Simulation summary

MgO8Zn7 (I-42m, no. 121), P substituting for O (P_{O}) (next to 4 Zn), 1 in 16 by HSE03 (remark: doubtful) => calculated widest gap near the Fermi level 0.447 eV, net spin moment of the cell 1 μB, largest spin moment on one atom 0.299 μB
In2MgPdPt2Zr3 (Cm, no. 8), neutral Zr vacancy (V_{Zr}) (13-fold site), 27-atom cell by HSE => density of states within about 0.4 eV of the Fermi level 0.471 states/eV per atom
CaCu6O8 (Fm-3m, no. 225), Li substituting for Cu (Li_{Cu}), 1 in 24 by HSE (remark: doubtful: a missing or small moment may come from starting with too little spin, or none) => density of states within about 0.4 eV of the Fermi level 0.319 states/eV per atom
zircon (ZrSiO4) by MACE-MPA-0+D3(BJ) (machine-learned potential) => elastic constant C44 92.15 GPa, Poisson's ratio (Hill average) 0.305, longitudinal speed of sound in a polycrystal 8.589 km/s, transverse speed of sound in a polycrystal 4.552 km/s, elastic Debye temperature 677.4 K; vs experiment: C44 113.6 GPa (ultrasonic pulse superposition and phase comparison), Poisson's ratio 0.25 (zircon, 298 K), longitudinal speed of sound 8.935 km/s (zircon, single crystal, 298 K, Hill average from single-crystal elastic constants, ultrasonic pulse), transverse speed of sound 4.828 km/s (zircon, single crystal, 298 K, Hill average from single-crystal elastic constants, ultrasonic pulse), Debye temperature 725 K (zircon, from elastic constants set iii)